Computed values

Calculations on cubic pyrochlore Cd$_{2}$Re$_{2}$O$_{7}$ with revPBE yield a mean atomic volume of 12.8 Å³ per atom. Measurements on it find a volume of 12.13 Å³/atom (diffraction). With r²SCANh, we obtain for orthorhombic TiOBr in Pmmn, No. 59 (structure optimized with r2SCAN+rVV10+U) a calculated min. direct gap of 1.66 eV. As measured, it has a band gap of 2.0 eV (single crystal, transmittance edge). With PBE0, we obtain for orthorhombic strontium tantalum oxide SrTa$_{2}$O$_{6}$ in Pnma, No. 62 a calculated min. direct gap of 5.59 eV. Experimentally, SrTa2O6 (Pnma) has a band gap of 4.4 eV (orthorhombic). Calculations on orthorhombic sodium manganese fluoride NaMnF$_{3}$ in Pnma, No. 62 with vdW-DF3-opt2 yield a lattice parameter along the a axis of 5.754 Å, a lattice parameter b of 7.972 Å and a unit cell dimension c of 5.504 Å. Experiment gives it a = 5.747, b = 8.004, c = 5.548 Å (diffraction, on the paper's own axes). Calculations on wurtzite ZnO in P6$_{3}$mc, No. 186 with LAK yield a mean atomic volume of 12.2 Å³ per atom. When it is measured, the volume is 11.90 Å³/atom (293 K, diffraction). Calculations on C15 NbCo$_{2}$ with revTPSS yield a net magnetic moment μ of 0.16 Bohr magnetons per atom. With MACE-MPA-0 (a learned potential that was trained on PBE), at its own relaxed structure and not DFT's, we obtain for rhombohedral LaIr$_{3}$ intermetallic in R$\bar{3}$m, No. 166 a heat of formation of -0.54 eV/atom. Calculations on cubic cobalt antimonide CoSb$_{3}$ in Im$\bar{3}$, No. 204 with BLYP (remark: without LO-TO splitting) yield a highest-frequency Γ mode without LO–TO splitting of 225 cm-1. When CoSb3 (Im-3) is measured, the highest zone-centre phonon is 275 cm⁻¹ (skutterudite, highest infrared-active F_u mode, far-infrared spectroscopy). Calculations on kagome Fe$_{3}$Sn$_{2}$ in R$\bar{3}$m, No. 166 with PBE+D3 yield a net magnetic moment μ of 1.22 Bohr magnetons per atom. In experiments on it, the net moment is 1.26 μB/atom (roughly, at 5 K, by magnetometry, on a single crystal). With vdW-DF-cx, we obtain for orthorhombic PrNi intermetallic in Cmcm, No. 63 a lattice parameter along the a axis of 3.803 Å, a lattice parameter b of 10.513 Å and a unit cell dimension c of 4.281 Å. In experiments on it, a = 3.831, b = 10.543, c = 4.369 Å (diffraction, on the paper's own axes). With RPBE, we obtain for monoclinic Bi$_{2}$Hg$_{3}$S$_{2}$Cl$_{8}$ in C2/m, No. 12 (remark: it relaxed far from the starting structure) a mean atomic volume of 35.1 Å³ per atom. Measurements on it find a volume of 26.40 Å³/atom (293 K, diffraction). With r²SCAN, we obtain for xenotime YPO4 in I41/amd a mean atomic volume of 12.0 Å³ per atom. When YPO4 (I41/amd) is measured, the volume is 11.87 Å³/atom (diffraction). Calculations on B2 GdRh with LDA (remark: in its own antiferromagnetic order) yield a net magnetic moment μ of 0.00 Bohr magnetons per atom. Experimentally, GdRh (phase not stated) has a saturation moment per atom of 3.3 μB (4.2 K). Calculations on zinc-blende HgSe in F-43m with PET-OMATPES (a learned potential that was trained on r²SCAN), at its own relaxed structure and not DFT's yield a heat of formation of -0.24 eV/atom. Experimentally, it has a formation enthalpy of -58.6 kJ/mol (sphalerite). With r²SCAN+D4, we obtain for cubic dysprosium gallium oxide Dy$_{3}$Ga$_{5}$O$_{12}$ in Ia$\bar{3}$d, No. 230 a heat of formation of -2.89 eV/atom. With r²SCAN, we obtain for tetragonal Sr$_{2}$CuO$_{2}$Cl$_{2}$ in I4/mmm, No. 139 a Cu spin moment of 0.50 μB. In the lab, Sr2CuO2Cl2 (I4/mmm) shows an ordered moment of 0.34 μB (K2NiF4 type, single crystal, for Cu, 10 K, neutron diffraction). With vdW-DF2, we obtain for CsCl-type TmCd in Pm$\bar{3}$m, No. 221 a longitudinal sound velocity of 3.07 km s⁻¹, a transverse speed of sound of 1.58 km s⁻¹ and a Debye temperature (Θ$_{D}$) of 171 K. With GGA-PBE, we obtain for monoclinic CrS a mean atomic volume of 15.2 Å³ per atom. When CrS (P63/mmc) is measured, the volume is 14.81 Å³/atom (diffraction). Calculations on TlPbI3 in Cmcm (on the r2SCAN+rVV10 structure) with PBE0 yield a calculated min. direct gap of 3.43 eV. When TlPbI3 (Cmcm) is measured, the band gap is 2.3 eV. With LAK, we obtain for hexagonal CuSe a heat of formation of -0.23 eV/atom. Experiment gives it a formation enthalpy of -39.5 kJ/mol, or -0.205 eV/atom (298 K). Calculations on rhombohedral bismuth manganese telluride Bi$_{2}$MnTe$_{4}$ in R$\bar{3}$m, No. 166 with HSEsol, Reuss's bound, as under hydrostatic pressure yield a B$_{0}$ of 29 GPa. Calculations on chalcopyrite ZnGeP2 in I-42d with HSE06+D3 (remark: the highest polar mode's) yield a TO phonon frequency at Γ of 422 cm-1. Calculations on monoclinic barium aluminum selenide BaAl$_{4}$Se$_{7}$ in Pc, No. 7 (structure relaxed with r2SCAN+rVV10) with G0W0@HSE06 yield a calculated VBM–CBM gap of 4.30 eV. Calculations on tetragonal FeTe in P4/nmm, No. 129 with r²SCAN0 (remark: in its own antiferromagnetic order) yield a net magnetic moment μ of 0.00 Bohr magnetons per atom. With AM05, we obtain for siderite (FeCO$_{3}$) a mean atomic volume of 9.5 Å³ per atom. In the lab, it shows a volume of 9.76 Å³/atom (diffraction). Calculations on almandine (Fe$_{3}$Al$_{2}$Si$_{3}$O$_{12}$) with optB86b-vdW (remark: in its own antiferromagnetic order) yield a net magnetic moment μ of 0.00 Bohr magnetons per atom. With PBE+D3, we obtain for MnIrSn in F-43m (remark: in its own antiferromagnetic order) a net magnetic moment μ of 0.00 Bohr magnetons per atom. With vdW-DF2, we obtain for Cr2O3 in R-3c a heat of formation of -2.33 eV/atom. Experimentally, it has a formation enthalpy of -1139.7 kJ/mol (298 K). Calculations on Zr$_{2}$SnC MAX phase in P6$_{3}$/mmc, No. 194 with r²SCAN+rVV10 yield a cohesive energy of 6.70 eV/atom. Calculations on karrooite (MgTi2O5) in Cmcm with vdW-DF3-opt2 yield a heat of formation of -3.21 eV/atom. When it is measured, the formation enthalpy is -2508 kJ/mol (powder, 298 K, quoted from thermochemical tables). With r²SCAN, we obtain for delafossite CoPdO2 in R-3m a B$_{0}$ of 229 GPa. In experiments on it, the bulk modulus is 224 GPa (delafossite, 3rd-order Birch-Murnaghan fit, high-pressure XRD). With r²SCAN-L, we obtain for cubic potassium fluoride KF in Fm$\bar{3}$m, No. 225 a mean atomic volume of 18.7 Å³ per atom. When it is measured, the volume is 19.11 Å³/atom (diffraction).